{"formula": "Rb2HfBr6", "sg": "I4/m", "xc": "HSE06 hybrid DFT", "computed energy band gap [eV]": 4.4}
{"formula": "GaAl2Ge", "sg": "R3m, #160", "xc": "DFT (PBEsol)", "computed energy band gap [eV]": 0.0}
{"formula": "Al3PAsSb", "sg": "P3m1", "case": "+0.8% biaxial strain in the (11-20) plane", "xc": "WC", "computed energy band gap [eV]": 0.4}
{"formula": "In3Ga2As5", "sg": "Imm2, #44", "xc": "HSE06 hybrid DFT", "computed energy band gap [eV]": 0.6}
{"formula": "In3Ga2AsSb4", "sg": "R3m, #160", "case": "using the In3Al2AsSb4 cell parameters", "xc": "DFT (PBEsol)", "computed energy band gap [eV]": 0.0}
{"formula": "CaFe2Si2", "sg": "Fmmm, #69", "xc": "rVV10", "computed energy band gap [eV]": 0.0}
{"formula": "RbZnP", "sg": "P4/nmm, #129", "case": "using the KZnP cell parameters", "xc": "r2SCAN0", "computed energy band gap [eV]": 1.7}
{"formula": "NaAuSe", "sg": "F-43m, #216", "case": "using the NaAgSe cell parameters", "xc": "rSCAN", "computed energy band gap [eV]": 0.0}
{"formula": "Li4S3OH4", "sg": "Pm, #6", "xc": "PBE0", "computed energy band gap [eV]": 5.0}
{"formula": "Pt4Ag", "sg": "C2/m", "xc": "r2SCAN meta-GGA", "computed energy band gap [eV]": 0.0}
{"formula": "Ta2Rh", "sg": "I4/mcm, #140", "xc": "HSEsol", "computed energy band gap [eV]": 0.0}
{"formula": "AgAsO3", "sg": "C2/m, #12", "xc": "r2SCAN+D4", "computed energy band gap [eV]": 0.9}
{"formula": "Pb5Au2O8", "sg": "I4/mmm, #139", "case": "using the Ba5Au2O8 cell parameters", "xc": "WC", "computed energy band gap [eV]": 0.0}
{"formula": "HgCd5Se2Te4", "sg": "P3m1, #156", "xc": "DFT (PBEsol)", "computed energy band gap [eV]": 0.0}
{"formula": "reidite (zirconium silicate)", "xc": "r2SCAN meta-GGA", "computed energy band gap [eV]": 4.7, "observed": "ZrSiO4 (I41/amd): band gap = 7.1 eV (estimate from synchrotron-excited luminescence spectra)"}
{"formula": "TiCoAl2", "sg": "P4/mmm, #123", "xc": "HSEsol", "computed energy band gap [eV]": 0.0}